Computed values

crystal & space group & system & theory & remark & result & observed \\
\hline
KBaSb & F-43m & - & N12-SX & - & calculated min. direct gap 2.006 eV & - \\
cubic dicalcium stannide & Fm-3m & uniaxial [001] strain of -1% & BLYP+D3 & - & calculated energy gap 1.24 eV & unstrained Ca2Sn (Pnma): band gap = 0.9 eV (298 K, from conductivity slope or optical absorption edge, not stated which) \\
ordered Sn$_{1.5}$Si$_{1.5}$Pb & P3m1 & biaxial ε$_{∥}$ = -0.5%, (10-10) plane & PBEsol & without LO-TO splitting & highest optical phonon frequency at Γ 320 cm⁻¹ & - \\
TaZrV$_{2}$N$_{4}$ & Pmm2 & - & PBEsol & - & Debye temperature derived from elastic moduli 723.1 K & - \\
ZrGe$_{2}$O$_{6}$ & P-31m & - & HSE06 & - & calculated energy gap 5.34 eV & - \\
TiMo2Cr & P4/mmm & - & MACE-MPA-0 (machine-learned potential) & - & mean atomic volume 14.6 Å3/atom & - \\
Li$_{2}$MgSnSe$_{4}$ & P2/m & - & PBEsol & - & heat of formation -0.92 eV/atom & - \\
Al$_{3}$P$_{2}$As & I-4m2 & - & PET-OMAD-S+D3(BJ) (machine-learned potential) & - & elastic stiffness c44 52.87 GPa; isotropic Poisson ratio (VRH) 0.291; empirically estimated Vickers hardness 6.019 GPa; v$_{L}$ (polycrystal) 6.812 km s⁻¹; v$_{t}$ (polycrystal) 3.699 km s⁻¹; Debye temperature derived from elastic moduli 447.5 K & - \\
CaNiLiGa & R3m & on the lattice of SrNiLiGa & HSE06 & doubtful & mean magnitude of the group velocity on the Fermi surface 4.932 10⁵ m/s & - \\
RbKCaSnO$_{4}$ & P2/m & biaxial ε$_{∥}$ = -1.5%, (001) plane & PBEsol & - & mean atomic volume 14.8 Å3/atom & - \\
ordered Cs$_{1.5}$K$_{0.5}$S & P-4m2 & - & PBEsol & - & conduction-band effective mass 0.35 m_0 & - \\
Ni$_{2}$AgIn$_{3}$ & Cmmm & - & optB88-vdW & - & calculated energy gap 0.00 eV & - \\
ordered Mg$_{0.5}$Zn$_{0.5}$Zr & P4mm & - & vdW-DF2 & - & mean atomic volume 21.7 Å3/atom & - \\
Zr$_{2}$N & P-3m1 & - & HSE12s+SOC & doubtful: it includes the strain energy of another functional's geometry & energy per atom referenced to the P42/mnm structure 36.29 meV/atom & - \\
Ga2TeSe & P-6m2 & +2.4% uniaxial strain along [11-20] & HSE06+D3 & - & calculated min. direct gap 0.771 eV; total energy per atom referenced to zero strain 3.636 meV/atom; uniaxial normal stress (compression negative) 1.877 GPa & GaTe0.5Se0.5 (alloy, monoclinic, C2/m): band gap = 1.8 eV (nanostructure, photoluminescence) \\
NaLi$_{2}$AcP$_{2}$ & P-3m1 & - & PBEsol & - & lowest zone-center optical phonon frequency (negative if imaginary) 101.4 cm⁻¹ & - \\
Ti$_{3}$S$_{5}$Se & P3m1 & - & r2SCAN+D3(BJ) & - & mean atomic volume 19.6 Å3/atom & - \\
HfPd2O6 & P-31m & - & MACE-MPA-0 (machine-learned potential) & - & lowest zone-center optical phonon frequency (negative if imaginary) 140.9 cm⁻¹ & - \\
ScNbO4 & C2/c & - & r2SCAN & - & conduction-band effective mass 1.45 m_0 & - \\
BaPtS & P6$_{3}$/mmc & - & mTASK & - & DOS near E$_{F}$ (about ±0.2 eV) 0.047 states/eV per atom & - \\
Be$_{3}$ZnSe$_{4}$ & P-43m & at p = 7.5 GPa & PBEsol & - & lowest zone-center optical phonon frequency (negative if imaginary) 94.71 cm⁻¹ & - \\
Co$_{4}$PdPt$_{3}$ & I4/mmm & - & EAM (force field) & - & mean atomic volume 12.9 Å3/atom & - \\
Zr$_{6}$Ti$_{4}$CuAg & I4/mmm & - & r2SCAN & - & heat of formation 0.01 eV/atom & - \\
CdCu & P4/mmm & - & HISS+SOC & without LO-TO splitting & highest optical phonon frequency at Γ 164 cm⁻¹ & - \\
CaIr$_{2}$SiGe & I4mm & biaxial ε$_{∥}$ = -1%, (100) plane & LDA & - & DOS near E$_{F}$ (about ±0.2 eV) 0.274 states/eV per atom; total energy per atom referenced to zero strain 2.927 meV/atom; average in-plane stress (tensile positive) -2.894 GPa & - \\
NaLiK2S2 & C2 & - & r2SCAN & - & mean atomic volume 25.7 Å3/atom & - \\
Mg$_{6}$Hf$_{2}$ZrIn$_{3}$ & C2/m & - & HSE12s & - & mean atomic volume 21.3 Å3/atom & - \\
CrNb$_{2}$CN$_{2}$ & Immm & - & rev-vdW-DF2 & - & DOS near E$_{F}$ (about ±0.4 eV) 0.482 states/eV per atom; maximum spin magnetic moment on a single atom 2.243 μ_B & - \\
Mo$_{2}$WRu$_{3}$Ni$_{6}$ & C2/m & -3.6% (001) biaxial strain, out-of-plane dimension fixed & vdW-DF2 & - & DOS near E$_{F}$ (about ±0.4 eV) 0.927 states/eV per atom; total energy per atom referenced to zero strain 63.35 meV/atom; average in-plane stress (tensile positive) -22.30 GPa & - \\
PbSn$_{4}$SeTe$_{4}$ & I4mm & - & r2SCAN+rVV10 & - & heat of formation -0.34 eV/atom & - \\
V$_{3}$SnN & Pm-3m & - & PBEsol & - & heat of formation -0.62 eV/atom & - \\
Ba$_{5}$Ca & P4/mmm & - & HISS & - & mean atomic volume 64.1 Å3/atom & - \\